DFT results

Zn₂Cd₃SeTe₄ (R3m), (112̄0) facet, thickness t = 6.6 Å by HSE06 -> surface energy 0.26 J/m2
Zr₃N₂ (R3̄c), neutral Zrᵢ defect, 30-atom simulation cell, Zr-rich chemical potentials by optB88-vdW (remark: doubtful: it includes the strain energy of another functional's geometry) -> formation energy 6.84 eV
In₅CoSc (P4/mmm), Ni_Co defect, substituted fraction x = 1/4 by PET-OMat-S (machine-learned potential) -> substitution energy -0.35 eV
Al₈Ru (I4/mmm), (100) facet, thickness t = 12.6 Å by LDA -> density of states within about 0.2 eV of the Fermi level 0.424 states/eV per atom
Al₃B₂P₄As (Cm), (010) facet, thickness t = 7.1 Å by r2SCAN+D3(BJ) -> calculated smallest direct gap 1.289 eV
Y₃O (R3̄c), P_O defect, substituted fraction x = 1/8 by LDA -> density of states within about 0.4 eV of the Fermi level 1.131 states/eV per atom
CuAsF₅ (C2/c) by rVV10 (remark: not the ground state; doubtful) -> hole mass (harmonic mean over directions) 2.459 m_e
MnPt3 (P63/mmc) by PBEsol -> volume 14.5 Å³/atom [expt.: MnPt3 (Pm-3m): volume 14.83 Å³/atom (diffraction)]
Cu₄Ag₂AsPS₈ (Pm) by HSEsol -> onset of strong absorption (10 per μm) 2.379 eV, reflectance at 589 nm 28.12 %, refractive index at 589 nm 3.238, extinction coefficient at 589 nm 0.245, refractive index at 193 nm 2.336, extinction coefficient at 193 nm 1.240
Zr₃C₂N (P3̄m1), (101̄0) facet, thickness t = 5.7 Å by r2SCAN -> surface energy 3.76 J/m2
SrGeN₂ (I4̄2d) by r2SCAN -> lattice constant a 5.657 Å, lattice constant c 7.192 Å
LaH₂I (R3̄m), free-standing 2D crystal, 2L by LDA -> electron affinity 4.07 eV
RhLiSe₂ (P3̄m1), neutral Arᵢ defect, supercell size: 36 atoms by MGGAC -> median energy of the optical transitions 3.052 eV
AlCoCl₆, free-standing 2D crystal by HSE06 -> ionization potential 8.56 eV
InZr₂C (R3̄m), neutral Zr_In defect, 52-atom host supercell, chemical potentials taken from the elemental phases by PBEsol -> formation energy 1.45 eV
Nb2W2S5Se3 (P1) by r2SCAN-L -> density of states within about 0.4 eV of the Fermi level 0.384 states/eV per atom
AlNb₄C₃ MAX phase, Li_Al defect, 12.5% Li substitution by r2SCAN+SOC -> density of states within about 0.4 eV of the Fermi level 0.259 states/eV per atom
Sn₂GeS₂Se₄ (P3m1), Bi_Sn defect (next to 3 S and 3 Se), substituted fraction x = 1/8 by rVV10 (remark: doubtful: it relaxed to a cell whose proportions differ from the given one's by over 8%) -> substitution energy 0.83 eV
ZnInGa, (001) film, about 12 Å thick (on the ordered crystal's own axes), with Pb for the outermost Ga by HSE06 -> work function 3.88 eV
AgMgBaGe₂ (I4̄m2), (100) facet, thickness t = 6.8 Å by HISS+SOC -> work function 3.55 eV
Co₇Nb (Fm3̄m), neutral V_Nb defect, 32-atom simulation cell, Nb-rich chemical potentials by r2SCAN -> formation energy 0.96 eV
Ag₂Cr₂SbS₆ (C2/m), (010) facet, thickness t = 5.4 Å by HISS -> magnetic moment 0.45 μB/atom
SrTe (P6₃/mmc), (101̄0) facet, thickness t = 11.9 Å by optPBE-vdW -> electron affinity 3.43 eV [expt.: SrTe (Fm-3m): electron affinity 2.4 eV (temperature dependence of conductivity and thermionic emission)]
Mg₂SrI₆, free-standing 2D crystal by r2SCAN -> calculated widest gap near the Fermi level 4.196 eV, calculated gap between filled and empty levels 4.196 eV
Mg2LaPt2 (I4/mmm), Au substituting for Pt, 1 in 10 by LDA -> density of states within about 0.4 eV of the Fermi level 0.490 states/eV per atom
B4P2AsSb (R3m), (11-20) surface, 8.4 Å film by vdW-DF2 (remark: doubtful: it includes the strain energy of another functional's geometry) -> surface energy 0.97 J/m2
Fe₂Na₂OSe₂ (I4/mmm) by PBEsol -> formation energy -0.75 eV/atom
SnZn₂SiN₄ (Pmn2₁) by MACE-MPA-0 (machine-learned potential) -> volume 12.2 Å³/atom
Pd4CuAl3 (P4/mmm), (110) surface, 8.6 Å film by r2SCAN -> work function 4.74 eV
AlV₃ (Cmmm), neutral v_V defect (next to 14 V), 36-atom simulation cell, Al-rich chemical potentials by r2SCAN -> formation energy 3.03 eV
Ga₂IrO₆ (Pnnm) by HSE06 -> density of states within about 0.4 eV of the Fermi level 0.158 states/eV per atom
Ba3Nb4O12 (Im-3m), neutral Nb vacancy, 38-atom cell by r2SCAN -> mean outward shift of the defect site's first shell of neighbours 0.176 Å, largest shift of a host atom 0.263 Å